{"formula": "wolframite-type FeWO4", "xc": "DFT-HSE06", "cell volume per atom [Å³/atom]": 11.3, "experimental value": "volume 11.25 Å³/atom (diffraction)"}
{"formula": "hexagonal CaZnOS", "sg": "No. 186", "xc": "DFT-r2SCAN", "cohesive energy [eV per atom]": 4.42}
{"formula": "triclinic LiSrAl3N4", "sg": "No. 2", "xc": "DFT-r2SCAN", "cell volume per atom [Å³/atom]": 11.5}
{"formula": "Cr3Si-type Mo3Si", "xc": "optB86b-vdW", "incompressibility [GPa]": 258}
{"formula": "orthorhombic Ag8SiS6", "sg": "No. 33", "xc": "r2SCAN0", "cell volume per atom [Å³/atom]": 20.0, "experimental value": "volume 19.59 Å³/atom (diffraction)"}
{"formula": "Sn2Ta2O7", "sg": "Fd-3m", "xc": "r2SCAN+D4", "computed minimum direct band gap [eV]": 1.79}
{"formula": "monoclinic BaTe4O9", "sg": "No. 15", "xc": "r2SCANh", "cell volume per atom [Å³/atom]": 17.0, "experimental value": "volume 16.88 Å³/atom (293 K, diffraction)"}
{"formula": "rock-salt NaF", "sg": "Fm-3m", "xc": "MS2", "incompressibility [GPa]": 51, "experimental value": "bulk modulus 48.2 GPa (single crystal, 300 K, from measured single-crystal elastic constants)"}
{"formula": "monoclinic K2EuGeSe5", "sg": "No. 14", "xc": "rVV10", "cell volume per atom [Å³/atom]": 29.5, "experimental value": "volume 29.22 Å³/atom (167 K, diffraction)"}
{"formula": "cubic GdPd3", "sg": "No. 221", "xc": "r2SCANh", "E_f [eV per atom]": -0.91, "experimental value": "formation enthalpy -319 kJ/mol (powder, direct synthesis calorimetry)"}
{"formula": "YAB (YAl3(BO3)4)", "sg": "No. 155", "xc": "MS2", "incompressibility [GPa]": 203}
{"formula": "kagome Fe3Sn2", "sg": "No. 166", "xc": "RPBE", "vL [km s⁻¹]": 4.53, "transverse sound velocity vt [km s⁻¹]": 2.59, "Debye temperature TD [K]": 334}